DFT results

## ScCo2As [Fm-3m]
r2SCAN results
largest atomic moment: 1.23 μB
magnetisation: 0.45 T
size of the spin polarisation at Fermi level: 100 %
lead of parallel spins over the best other order: 159 meV per magnetic atom

## Al2 P4 Sr3 [#15]
r2SCAN results
net moment: 0.00 μB/atom

## Ir2 S4 Zn1 [#12]
HSE06 results
computed band gap: 1.24 eV

## sodium trititanate (Na2Ti3O7) [#11]
r2SCAN results
volume: 12.1 Å³/atom
lab value: volume = 12.16 Å³/atom (diffraction)

## Cu1 S4 Se4 Zr4 [#216], (100) slab
RPBE results
adsorption energy of CO by RPBE: -0.42 eV

## Ca4 Nd1 O13 V3 [#147]
r2SCAN+U results
bulk modulus: 75 GPa

## Ca3VAs3 [Pnma], (100) surface
r2SCAN results
adsorption energy of whole NH3 in r2SCAN: -0.83 eV

## SrCaY2Sc4Ga2Si2S4 [P21/m]
r2SCAN results
remark: the magnetic order is undecided
net moment: 0.01 μB/atom

## Y7Ni8AlF40 [P2]
r2SCAN+U results
largest atomic moment: 1.75 μB
magnetisation: 0.00 T
lead of parallel spins over the best other order: -8 meV per magnetic atom

## Cr1 Ir4 Os2 [#194]
r2SCAN results
largest atomic moment: 2.43 μB
magnetisation: 0.00 T
size of the spin polarisation at Fermi level: 0.00 %
lead of parallel spins over the best other order: -203 meV per magnetic atom

## Al18 F2 Mg5 Na2 O32 [#160]
r2SCAN results
net moment: 0.00 μB/atom

## CuCrO4 [P21/m]
r2SCAN+rVV10 results
volume: 11.6 Å³/atom

## Cs2PtTe3 [P21/m]
r2SCAN+rVV10 results
volume: 40.1 Å³/atom

## Cu4 Ge1 Li1 [#216]
PBEsol results
net moment: 0.00 μB/atom

## C1 Lu2 Y1 [#166]
r2SCAN+D4 results
remark: the magnetic order is undecided
net moment: 0.19 μB/atom

## In1 Lu1 Mg2 O10 P2 [#14]
r2SCAN+rVV10 results
net moment: 0.00 μB/atom

## Al4RhF15 [R-3], (11-20) surface
r2SCAN results
ionization energy: 8.67 eV

## Gd1 Ge30 Na1 Se8 Te24 [#8]
HSE06 results
computed band gap: 0.55 eV

## Ge1 Pt2 [#139], (001) slab
r2SCAN results
work function: 5.09 eV

## Cu11Sb3 [Amm2], (051) surface
r2SCAN results
surface energy: 0.79 J/m2

## In3GaSeS5 [P3m1]
the study of doping limits (r2SCAN+rVV10, against HSE06's band edges) results
n-type doping limit below the conduction-band bottom: -0.66 eV

## Hf5 Mg6 N12 Sc1 [#10]
r2SCAN results
volume: 11.2 Å³/atom

## Al23O7 [P3m1]
r2SCAN+rVV10 results
volume: 13.2 Å³/atom

## Cl3 Tl1 V1 [#194]
r2SCAN+rVV10 results
density: 5.00 g/cm³
energy above competing phases: -26 meV/atom
cohesive energy: 3.82 eV/atom

## Al1 Co2 Pr2 [#15]
r2SCAN results
shear modulus: 24 GPa
Young's modulus: 65 GPa

## iron monoboride (FeB) [#56], (001) slab
PET-MAD, on structures that it relaxed and DFT didn't results
remark: on (001), next to Fe
barrier to splitting adsorbed H2 by a learned potential, which relaxed the structures: 0.35 eV
transition-state energy for splitting H2 by a learned potential, which relaxed the structures: -0.31 eV

## K1 S2 Tb1 [#166], (10-14) slab
r2SCAN results
surface energy: 0.44 J/m2

## BeZr4Ta2Br12 [P-1], (100) surface
r2SCAN results
adsorption energy of whole H2 in r2SCAN: -0.20 eV

## CuPt-ordered Ga2AsP [R3m]
HSE06 results
energy of formation: -0.47 eV/atom

## Bi1 O32 Sb12 Ta3 [#1]
r2SCAN results
energy of formation: -1.79 eV/atom

## C3 Ti1 V5 [#12]
r2SCAN+rVV10 results
net moment: 0.00 μB/atom

## vanadium pentoxide (V2O5) [#129]
HSE06 results
volume: 14.0 Å³/atom
lab value: V2O5 (Pmmn): volume = 12.91 Å³/atom (diffraction)